Computed values

When cubic BaF2 [Fm-3m] (at 2.5 GPa) is calculated with DFT (PBEsol), the unit-cell edge length a is 6.088 Å, the crystallographic density D_x is 5.162 g/cc, the average nearest-neighbor distance is 2.636 Å, the shortest center-to-vertex distance in the Ba coordination polyhedron is 2.636 Å, the maximum distance from Ba to its first-shell neighbors is 2.636 Å and the relative volume change is -3.653 %. As measured, BaF2 (Fm-3m) at ambient pressure has a density of 4.9 g/cm³ (single crystal, Ce-activated). As measured, BaF2 (cubic, Fm-3m) at ambient pressure has a = 6.2 Å (300 K). We ran DFT (PBEsol) on KLaS2 [R-3m] (at 1.5 GPa) and found that its unit-cell edge length a is 4.205 Å, its unit-cell parameter c is 21.33 Å, its crystallographic density D_x is 3.694 g/cc, its average nearest-neighbor distance is 2.938 Å, its shortest center-to-vertex distance in the K coordination polyhedron is 3.172 Å and its maximum distance from K to its first-shell neighbors is 3.172 Å. Measurements on KLaS2 (R-3m) at ambient pressure find a = 4.265 Å (X-ray diffraction). When NaCl-type BaSe is calculated with DFT (PBEsol), the unit-cell edge length a is 6.558 Å, the crystallographic density D_x is 5.093 g/cc, the average nearest-neighbor distance is 3.279 Å and the mean Ba–neighbor distance (6 nearest neighbors) is 3.279 Å. When it is measured, a = 6.6 Å and the density is 5.02 g/cm³ (B1). We ran DFT (PBEsol) on BaPd2As2 [Fmmm] and found that its unit-cell edge length a is 6.273 Å, its b is 6.295 Å, its unit-cell parameter c is 10.44 Å, its crystallographic density D_x is 8.058 g/cc, its average nearest-neighbor distance is 2.724 Å and its mean Ba–neighbor distance (16 nearest neighbors) is 3.425 Å. We ran r2SCAN meta-GGA on buetschliite (K2CaC2O6) and found that its unit-cell edge length a is 5.396 Å, its unit-cell parameter c is 17.97 Å, its crystallographic density D_x is 2.620 g/cc and its average nearest-neighbor distance is 1.665 Å. In the lab, it shows a = 5.38, c = 18.12 Å (X-ray diffraction) and a density of 2.61 g/cm³ (buetschliite). We ran r2SCAN meta-GGA on TiWC [R3m] and found that its unit-cell edge length a is 3.009 Å, its unit-cell parameter c is 14.48 Å, its crystallographic density D_x is 10.69 g/cc and its average nearest-neighbor distance is 2.105 Å. We ran DFT (PBEsol) on 2H-ZnS (-2% [0001] uniaxial strain) and found that its unit-cell edge length a is 3.803 Å, its unit-cell parameter c is 6.087 Å, its crystallographic density D_x is 4.244 g/cc, its average nearest-neighbor distance is 2.308 Å, its shortest center-to-vertex distance in the S coordination polyhedron is 2.308 Å and its maximum distance from S to its first-shell neighbors is 2.316 Å. In experiments on unstrained ZnS (wurtzite 2H, P63mc), the density is 4.09 g/cm³ (X-ray density). In experiments on unstrained ZnS (wurtzite, P63mc), a = 3.84, c = 6.28 Å. When ZrCu2Zn [Fm-3m] is calculated with DFT (PBEsol), the unit-cell edge length a is 6.128 Å, the crystallographic density D_x is 8.187 g/cc and the average nearest-neighbor distance is 2.654 Å. Experiment gives it a = 6.18 Å (diffraction). When rocksalt ZrC (at 8 GPa) is calculated with DFT (PBEsol), the unit-cell edge length a is 4.622 Å, the crystallographic density D_x is 6.943 g/cc, the average nearest-neighbor distance is 2.311 Å, the shortest center-to-vertex distance in the C coordination polyhedron is 2.311 Å, the maximum distance from C to its first-shell neighbors is 2.311 Å and the relative volume change is -3.130 %. Measurements on ZrC (B1 (NaCl), Fm-3m) at ambient pressure find a density of 6.59 g/cm³. Measurements on ZrC (Fm-3m) at ambient pressure find a = 4.696 Å (polycrystal, 97.3% dense, XRD with Si internal standard). When WMoCSi [Pmm2] is calculated with r2SCAN meta-GGA, the unit-cell edge length a is 2.925 Å, the b is 3.064 Å, the unit-cell parameter c is 5.748 Å, the crystallographic density D_x is 10.31 g/cc and the average nearest-neighbor distance is 2.284 Å. When GaAlP2 [P3m1] (-2% uniaxial strain along [0001]) is calculated with DFT (PBEsol), the unit-cell edge length a is 3.863 Å, the unit-cell parameter c is 6.206 Å, the crystallographic density D_x is 3.285 g/cc, the average nearest-neighbor distance is 2.347 Å, the shortest center-to-vertex distance in the Ga coordination polyhedron is 2.342 Å and the maximum distance from Ga to its first-shell neighbors is 2.357 Å. When ScAu [R-3m] is calculated with DFT (PBEsol), the unit-cell edge length a is 4.747 Å, the unit-cell parameter c is 5.812 Å, the crystallographic density D_x is 10.62 g/cc, the average nearest-neighbor distance is 2.906 Å and the mean Au–neighbor distance (8 nearest neighbors) is 2.907 Å.